Simulation summary

Task: estimate the PET-MAD-S 1.6 (machine-learned potential) result for Zn₂BaSi₂ (space group Imm2) (remark: without LO-TO splitting).
Answer: maximum zone-center phonon frequency (no LO-TO splitting) 284 1/cm

Task: estimate the PBE+U result for VRb₂OF₄ (space group Cmcm).
Answer: E_f -3.00 eV atom⁻¹

Task: estimate the PBE+D3(BJ) result for MoSeTe (space group P3̄m1) (+3% (0001) biaxial strain, out-of-plane dimension fixed).
Answer: calculated Eg^dir 1.048 eV

Q: What does PW91 give for rock-salt GeSe (space group Fm-3m)?
A: The cell volume per atom is 22.8 Å3/atom.
As measured, GeSe (Pnma) has a volume of 22.57 Å³/atom (diffraction).

Task: estimate the r²SCAN result for zinc metastannate (ZnSnO₃) (space group R3c).
Answer: electron effective mass m* 0.22 m_0

Task: estimate the GGA-PBE result for IrW₃Ti₄Si₈ (space group Pm) (uniaxial ε_[010] = +3%, ε⊥ = 0).
Answer: density of electronic states g(E) within roughly 0.4 eV on either side of the Fermi level 0.612 states/eV per atom

Task: estimate the GGA-PBE result for HgZn₄Te₅ (space group Imm2) (remark: without LO-TO splitting).
Answer: maximum zone-center phonon frequency (no LO-TO splitting) 177 1/cm

Task: estimate the r²SCAN result for KH₂N (space group I4̄) (external pressure of 2 GPa).
Answer: lattice parameter along the a axis 6.550 Å, lattice parameter c 12.00 Å, crystallographic density Dx 1.423 g/cm3, mean nearest-neighbour (NN) spacing 1.449 Å and average distance from the K site to the atoms in its nearest-neighbour shell 2.900 Å
In experiments on KH2N (P21/m) at ambient pressure, the density is 1.65 g/cm³.

Q: What does PET-OMAD-S (machine-learned potential) give for Re3B (space group Cmcm) (at 4 GPa)?
A: The cell volume per atom is 12.1 Å3/atom.
In the lab, Re3B (Cmcm) at ambient pressure shows a volume of 12.21 Å³/atom (diffraction).

Q: What does DFT-LDA give for Mo₂W₂S₇Se (space group P3m1) (remark: doubtful: it includes the strain energy of another functional's geometry)?
A: The E_f is -1.01 eV atom⁻¹.

Q: What does PET-MAD-S 1.6 (machine-learned potential) give for LiCsGe₂ (space group Imm2) (remark: doubtful: it relaxed to a cell whose proportions differ from the given one's by over 8%)?
A: The minimum optical phonon frequency ω_min at the Γ point (imaginary modes negative) is 37.59 1/cm.

Q: What does MACE-MPA-0 (machine-learned potential) give for Ti₂YKO₆ (space group P4/mmm) (remark: without LO-TO splitting)?
A: The maximum zone-center phonon frequency (no LO-TO splitting) is 793 1/cm.